First-principles data

## Fe7Co2 [P-3m1], Al substituting for Fe (next to 4 Co and 4 Fe), 1 in 28
GGA-PBEsol results
average DOS within approximately ±0.4 eV of the Fermi level: 0.746 states/eV per atom
spin polarization near EF: 8.24 %
total magnetization of the cell: 77.67 Bohr magnetons
maximum atom-resolved spin moment: 2.566 Bohr magnetons

## Mg3Si2 [P4/mbm], Ge substituting for Si, 1 in 16
HSE06 hybrid DFT results
average DOS within approximately ±0.4 eV of the Fermi level: 0.245 states/eV per atom

## alpha-PbO2-type SnO2, Mn_Sn center, doped with 25% manganese
DD-RSH-CAM results
calculated largest energy gap near the Fermi level: 4.572 eV
calculated HOMO-LUMO gap: 4.572 eV
total magnetization of the cell: 3 Bohr magnetons
maximum atom-resolved spin moment: 3.028 Bohr magnetons
observed: SnO2 (Pbcn): band gap 3.74 eV (film, optical transmission)

## Pd2Au2Cu [C2/m], (110) face, 3.5 Å slab
r2SCAN meta-GGA results
surface energy: 1.51 J/m2

## TiNbWAl [F-43m], (110) face, 11.2 Å slab
HSE06 hybrid DFT results
calculated bandgap: 0.00 eV

## Sc3Cd2InO8 [Cm]
MACE-MPA-0+D3(BJ) (machine-learned potential) results
Hill shear modulus: 32.40 GPa
isotropic Young's modulus in the Voigt–Reuss–Hill (VRH) scheme: 90.11 GPa
Voigt-Reuss-Hill Poisson ratio ν_VRH: 0.391

## ZrV3C4 [R-3m], (11-20) face, 7.5 Å slab
vdW-DF3-opt1 results
work function φ: 4.00 eV

## LaBiO4 [C2/c], (001) face, 6.2 Å slab
HSE12 results
calculated lowest direct bandgap: 2.958 eV